Computed values

Se4 Ta1 W1 in C2/m, #12, (100) in-plane biaxial strain of -1.5% by optB88-vdW → atomic volume 21.6 Å^3/atom
Cd2 Hf1 in Fd-3m, #227 by vdW-DF-C09 → atomic volume 20.2 Å^3/atom
Al2 Be2 Li1 Zn1 in Pm, #6 by GGA-PBE → atomic volume 14.8 Å^3/atom
ZrSiC2 in P63mc by GGA-PBE → atomic volume 13.5 Å^3/atom
Al1 B2 N4 Y1 in P3m1, #156 by PET-OMat-S (machine-learned potential) → atomic volume 9.8 Å^3/atom
La2ScAlO6 in R-3 by GGA-PBEsol → atomic volume 11.9 Å^3/atom
Mg14AlSb in P-6m2, -1.2% biaxial strain in the (10-10) plane by SevenNet-l3i5 (machine-learned potential) → atomic volume 22.3 Å^3/atom
NiSi (nickel monosilicide) in Pmmn, #59 by MS2 → atomic volume 11.3 Å^3/atom; vs experiment: NiSi (Pnma): volume = 12.10 Å³/atom (diffraction)
Be1 Pb1 S2 in R-3m, #166 by MACE-MPA-0 (machine-learned potential) → atomic volume 18.8 Å^3/atom
Mg4As2Se in P-6m2 by optB88-vdW → atomic volume 28.4 Å^3/atom
Cu1 Fe1 Si4 in R-3m, #166 by GGA-PBE → atomic volume 13.7 Å^3/atom
CdTiSi2O7 in C2 by revPBE → atomic volume 11.9 Å^3/atom